NaNi2O3 in C2/m / PBE+U / net magnetic moment μ: 0.5 μ_B/atom
MnAu2 in I4/mmm / DFT (PBEsol) / net magnetic moment μ: 1.3 μ_B/atom [expt.: saturation moment per atom = 1.13 μB (tetragonal, in a saturating field, field-induced ferromagnetic state, fields up to 300 kOe, pulsed-field magnetization)]
Mg5Eu9Ni4 in P4/mmm / PBE+U / net magnetic moment μ: 3.7 μ_B/atom
NdOBr in Cmme, uniaxial strain ∥ [100]: +0.75% / PBE0 / net magnetic moment μ: 0.0 μ_B/atom
MgMnF4 in P4/mmm / r2SCAN+rVV10 / net magnetic moment μ: 0.8 μ_B/atom
CoAg in P-6m2 / LAK / net magnetic moment μ: 0.9 μ_B/atom
Ce2TiAlO6 in P4/mmm / DFT (PBEsol) / net magnetic moment μ: 0.3 μ_B/atom
α-MnS in Fm-3m / DFT (PBE) (remark: not the ground state) / net magnetic moment μ: 2.3 μ_B/atom
L12 Pt3Mn / DFT (PBE) / net magnetic moment μ: 1.1 μ_B/atom [expt.: net moment = 1.01 μB/atom (give or take 0.08, on a bulk sample)]
CdMnBi2 in P4/nmm / r2SCAN meta-GGA (remark: not the ground state) / net magnetic moment μ: 0.9 μ_B/atom
LiMnAs in P4/nmm, uniaxial strain ∥ [110]: +1% / DFT (PBEsol) / net magnetic moment μ: 0.5 μ_B/atom
MnFePd3Ni3 in Amm2, uniaxial strain ∥ [010]: +0.75% / DFT (PBE) / net magnetic moment μ: 1.2 μ_B/atom
CrTiN2 in P4/mmm / DFT (PBEsol) / net magnetic moment μ: 0.6 μ_B/atom
CoAu2Cu in C2/m, 6 GPa / DFT (PBEsol) / net magnetic moment μ: 0.4 μ_B/atom
face-centered cubic Ni / WC / net magnetic moment μ: 0.6 μ_B/atom [expt.: saturation moment per atom = 0.604 μB (fcc)]
MnCuTe2 in P-3m1, lattice parameters set to MnFeTe2 values / RPBE / net magnetic moment μ: 1.0 μ_B/atom
Mn6IrNi in P4/mmm / r2SCAN meta-GGA (remark: doubtful) / net magnetic moment μ: 1.2 μ_B/atom
Sr3CuFe2O6 in P4/mmm, [100] axis strained by +2.25%, remaining dimensions unchanged / DFT (PBE) / net magnetic moment μ: 0.6 μ_B/atom
infinite-layer SrFeO2 in P4/mmm, ferromagnetic / SCAN / net magnetic moment μ: 0.9 μ_B/atom
Li4CoAuIn2 in R3m / DFT (PBEsol) / net magnetic moment μ: 0.1 μ_B/atom
Fe6CuSn4 in R-3m / DFT-LDA / net magnetic moment μ: 1.1 μ_B/atom
Fe2PdNi in P4/mmm / r2SCAN meta-GGA / net magnetic moment μ: 1.8 μ_B/atom
Ca3LaCr2O8 in Amm2 / PBE+U / net magnetic moment μ: 0.1 μ_B/atom
V3C2F in P-4m2, +2.4% biaxial strain in the (001) plane, other dimensions held / DFT (PBE) / net magnetic moment μ: 0.3 μ_B/atom